Simulation summary

Al2Y (P6/mmm) | r2SCAN meta-GGA (remark: doubtful) | average DOS within approximately ±0.2 eV of the Fermi level: 0.365 states/eV per atom
TiZnIn2 (P4/mmm) | HSE06 hybrid DFT | average DOS within approximately ±0.2 eV of the Fermi level: 0.271 states/eV per atom | Voigt-Reuss-Hill Poisson ratio ν_VRH: 0.260 | aggregate compressional wave velocity VP: 4.635 km/s | transverse elastic wave velocity in the polycrystal: 2.642 km/s | θD from the mean sound velocity: 329.7 K
CaPtAs2O8 (C2/m), +2% biaxial strain in the (001) plane | DFT (PBEsol) | volume: 13.2 Å³/atom
LiZn2GaAl (F222) | r2SCAN meta-GGA | average DOS within approximately ±0.4 eV of the Fermi level: 0.365 states/eV per atom | highest phonon frequency at q = 0 for the cell used in the calculation: 310.2 cm^-1
NiSrF6 (R-3m), under 16 GPa | DFT (PBEsol) | volume: 10.3 Å³/atom; vs experiment: NiSrF6 (R-3m) at ambient pressure: volume 12.02 Å³/atom (diffraction)
SnPtMgLi (F-43m) | r2SCAN meta-GGA | formation energy from the elements: -0.70 eV per atom
In3Sc2YSe6 (C2/m) | MACE-MPA-0 (machine-learned potential) | transverse elastic wave velocity in the polycrystal: 2.124 km/s | θD from the mean sound velocity: 233.4 K
PbOsNbLi (F-43m) | MS2 | volume: 16.2 Å³/atom
ZnPtBa (P63/mmc), +2% uniaxial strain parallel to [11-20] | PET-OMat-S (machine-learned potential) (remark: without LO-TO splitting) | highest-frequency Γ mode without LO–TO splitting: 161 cm^-1
Bi2Se3 (P-3m1) | rVV10 (remark: without LO-TO splitting) | highest-frequency Γ mode without LO–TO splitting: 171 cm^-1; vs experiment: Bi2Se3 (R-3m): highest zone-centre phonon 173 cm⁻¹ (Raman)
Zn7MgSSe7 (P3m1) | r²SCAN+rVV10 | calculated electronic band gap: 1.98 eV
BaSr5Si2O10 (Fmm2), -1.2% biaxial strain in the (001) plane | SOGGA11 | orientationally averaged electronic relative permittivity εr,∞: 3.555 | static refractive index n(0) averaged over directions: 1.885
Mn2CoGa (F-43m), +2.4% biaxial strain in the (111) plane, other dimensions held | WC | magnetic moment per atom: 1.85 μB/atom; vs experiment: unstrained Mn2CoGa (F-43m): saturation moment per atom 0.5125 μB (polycrystal, 5 K, SQUID VSM magnetisation)
Te (P3121), -1% uniaxial strain parallel to [0001] | r2SCAN meta-GGA | volume: 36.6 Å³/atom; vs experiment: unstrained Te (P3221): volume 33.77 Å³/atom (diffraction)
Ga5In2As7 (R3m) | r2SCAN meta-GGA | volume: 24.4 Å³/atom
YLi3As2 (C2/m) | DFT (PBEsol) | volume: 17.0 Å³/atom